[PET-OMat-S (machine-learned potential)] Zn6S5Te in R3: single-crystal elastic constant C44 = 24.60 GPa, ν_VRH = 0.298, vL (polycrystal) = 4.833 km s⁻¹, aggregate shear-wave velocity VS = 2.594 km s⁻¹, ΘD (elastic) = 309.5 K
[PBEsol+SOC] MoCo3B2 in P6/mmm, on the lattice of NbCo3B2: calculated Eg = 0.00 eV
[rVV10] monoclinic benzene (C₆H₆), -3% biaxial strain parallel to (001): volume = 9.0 Å³/atom; vs measured: unstrained C6H6 (P21/c): volume 8.37 Å³/atom (120 K, diffraction)
[r²SCAN] MgGeN2 in R-3m: CBM effective mass = 0.41 m0
[r²SCAN] Al₃IrTa₂ in P6₃/mmc, hexagonal: volume = 15.3 Å³/atom
[PBEsol] AlNaO₂ in P6₃/mmc, hexagonal, in the AgAlO₂ lattice: CBM effective mass = 0.36 m0
[mBEEF] BiIn₂Sr₂ in Cmmm, orthorhombic (remark: doubtful: it includes the strain energy of another functional's geometry): heat of formation = -0.62 eV atom⁻¹
[MS-B86bl] Co₃Fe₃Mn in Fmm2, orthorhombic: net magnetization = 2.36 Bohr magnetons per atom